Computed values

r2SCAN+SOC gives Cd substituting for Pd (next to 5 Pd and 5 Ti) in Ti3Pd5 [P4/mmm] (5% Cd) a DOS within ~0.4 eV of EF of 0.697 states/eV per atom. MACE-MPA-0 (machine-learned potential) predicts that HfO3Zr [C2/m, #12] has a Hill shear modulus of 52.28 GPa, an isotropic Young's modulus in the Voigt–Reuss–Hill (VRH) scheme of 137.5 GPa, a highest zone-center phonon frequency of the computed cell of 455.5 cm⁻¹, a Hill-averaged Poisson ratio of 0.315, a polycrystalline longitudinal elastic wave velocity vl of 4.956 km s⁻¹ and a polycrystalline transverse sound velocity of 2.575 km s⁻¹. vdW-DF2 predicts that Al2AsB2Ga2P5 [C2, #5] (remark: doubtful: it includes the strain energy of another functional's geometry) has a formation energy per atom of -0.27 eV atom⁻¹. PBEsol gives CuGaO6Sn2 [R3, #146] a DOS within ~0.4 eV of EF of 0.604 states/eV per atom. PBEsol predicts that Ag substituting for Fe in Co2FeSi [Fm-3m] (1 in 8) has an a of 5.581 angstrom, a ⟨d⟩ from the doped site to its 8 NNs of 2.522 angstrom and an atomic volume change ΔΩ/Ω0 of 1.660 %. PBEsol predicts that HfPdTaTi [P4mm, #99] has a DOS within ~0.4 eV of EF of 0.908 states/eV per atom. r²SCAN gives Ga substituting for Co in D019 WCo3 [P63/mmc] (8.33% Ga) (remark: doubtful: the cell isn't fully relaxed) a DOS within ~0.4 eV of EF of 0.676 states/eV per atom, a spin polarisation near the Fermi level of 9.25 %, a cell spin magnetic moment of 4.765 μB and a maximum atom-resolved spin moment of 1.078 μB. PBEsol gives a (0 0 1) slab of Au3LaSr [Cmcm, #63] (slab thickness = 9.1 Å) a work function of 3.29 eV. When CrN (Fm-3m) is measured, the ordered moment is 2.4 μB (for Cr, in the orthorhombic phase below the Néel point, by neutron diffraction). BEEF-vdW gives rocksalt CrN (remark: not the ground state) a DOS within ~0.4 eV of EF of 0.898 states/eV per atom, a spin polarisation near the Fermi level of 55.55 % and a maximum atom-resolved spin moment of 2.281 μB. HSE03 gives a (1 0 0) slab of AgSi2SrZn [I-4m2, #119] (slab thickness = 8.5 Å) (remark: doubtful) a work function of 3.59 eV. v2-sregTM gives a (110) surface slab of InPt2Sc (approximately 7 Å thick, with Sn on the outermost In sites) (remark: doubtful) a work function of 4.28 eV. WC gives O8TiV3 [Immm, #71] (remark: doubtful: it includes the strain energy of another functional's geometry) a mixing enthalpy with respect to P42/mnm VO2 and P42/mnm TiO2 of 18.10 meV atom⁻¹.